First-principles data

chromium trioxide (Ama2) by GGA-PBE => mean atomic volume 18.6 Å3/atom
thallium silver indium telluride Tl2Ag3InTe4 (Pmn2_1) by GGA-PBEsol => ΔH_f -0.14 eV/atom
CaNi(SeO3)2 (C2/c) by r2SCAN+U => net spin moment 0.00 Bohr magnetons per atom
samarium terbium manganese oxide SmTbMn2O6 (Pmn2_1) by r2SCAN+U+rVV10 (remark: 4f moments left out) => net spin moment 0.80 Bohr magnetons per atom
zirconium copper phosphide Zr4CuP5 (P-3m1) by r2SCAN meta-GGA => density 5.44 g/cc, decomposition energy (negative if stable) 70 meV/atom, cohesion energy 5.58 eV/atom, DOS(E_F) 0.35 per eV per atom
BaSrNiPoO6 (I-4) by r2SCAN+U => net spin moment 0.00 Bohr magnetons per atom
barium thorium oxide Ba2ThO4 (Pbam) by r2SCAN+rVV10 => ΔH_f -3.45 eV/atom
tin(II) bromide (C2/m) by rVV10 => ΔH_f -0.81 eV/atom; vs measured: SnBr2 (Pnma): formation enthalpy -63.6 kcal/mol (single crystal, 298 K)
aluminum antimonide (R-3m) by GGA-PBE => ΔH_f -0.08 eV/atom; vs measured: AlSb (cubic, F-43m): formation enthalpy -50.2 kJ/mol, or -0.26 eV/atom (298 K)
yttrium cobalt silicide YCoSi (Pnma) by r2SCAN meta-GGA => density 5.80 g/cc, decomposition energy (negative if stable) 41 meV/atom, cohesion energy 5.17 eV/atom, DOS(E_F) 0.70 per eV per atom
CaMgAsH (P4/nmm) by HSE06 hybrid DFT => calculated min. direct gap 1.96 eV
Tb-Mg-Cd compound TbMgCd4 (F-43m) by GGA-PBE => ΔH_f -0.14 eV/atom
VReCo2Si2 (Imm2) by r2SCAN meta-GGA => net spin moment 0.00 Bohr magnetons per atom
lanthanum cobalt oxide La4Co4O11 (Pm) by r2SCAN+U => density 6.69 g/cc, decomposition energy (negative if stable) 49 meV/atom
niobium nickel silicide Nb4NiSi (P4/mcc) by GGA-PBE => ΔH_f -0.38 eV/atom
CsAgAt2 (Cmcm) by r2SCAN+rVV10 => density 6.42 g/cc
potassium lanthanum iridium oxide K2LaIrO6 (Fm-3m) by r2SCAN meta-GGA => DOS(E_F) 0.509 per eV per atom
Nb-Au compound Nb3Au2 (I4/mmm), (001) facet by r2SCAN meta-GGA => WF 4.74 eV
lithium magnesium titanium oxide Li2MgTiO4 (I4/mmm) by r2SCAN meta-GGA => ΔH_f -2.80 eV/atom
LiSi2BO6 (C2) by r2SCAN meta-GGA => ion-clamped dielectric constant (r²SCAN) 2.51
CuSi2O5 (Imma) by r2SCAN meta-GGA (remark: the magnetic order is undecided) => largest atomic magnetic moment 0.71 Bohr magnetons, spontaneous magnetization 0.07 T, energy by which FM order is favored over the best competing order 0.0 meV per magnetic atom
CdMoTeO6 (P-421m) by GGA-PBE => density 5.30 g/cc, decomposition energy (negative if stable) -19 meV/atom, cohesion energy 4.64 eV/atom; vs measured: density 5.59 g/cm³ (tetragonal, directly measured density)
KLaNbMoO6 (P63/mmc) by r2SCAN meta-GGA => mean atomic volume 13.0 Å3/atom
spinel Lu2MgS4 by HSE06 hybrid DFT => mean atomic volume 23.6 Å3/atom; vs measured: volume 23.44 Å³/atom (diffraction)
GdPd3S4 (Pm-3n) by r2SCAN meta-GGA => density 6.72 g/cc, decomposition energy (negative if stable) -18 meV/atom, cohesion energy 4.57 eV/atom, DOS(E_F) 0.40 per eV per atom
MnHfN2 (P2/c) by r2SCAN meta-GGA => net spin moment 0.00 Bohr magnetons per atom
NaTcO3 (Pnma) by GGA-PBEsol => ΔH_f -1.68 eV/atom
potassium uranium oxide K2U3O9 (P4mm) by r2SCAN+U => net spin moment 0.00 Bohr magnetons per atom
barium chromium osmium oxide Ba2CrOsO6 (P6_3mc) by r2SCAN meta-GGA => density 7.57 g/cc, decomposition energy (negative if stable) -47 meV/atom, cohesion energy 5.68 eV/atom
KTaSe3 (P63mc) by r2SCAN meta-GGA => mean atomic volume 28.7 Å3/atom
MnPO4·H2O (C2/c) by r2SCAN+U+rVV10 => largest atomic magnetic moment 3.33 Bohr magnetons, spontaneous magnetization 0.00 T, energy by which FM order is favored over the best competing order -8 meV per magnetic atom
Ba-Hg-Cd-Zn compound Ba3Hg2Cd6Zn4 (I4/mmm) by r2SCAN meta-GGA => density 7.43 g/cc, decomposition energy (negative if stable) 41 meV/atom, cohesion energy 1.59 eV/atom, DOS(E_F) 0.65 per eV per atom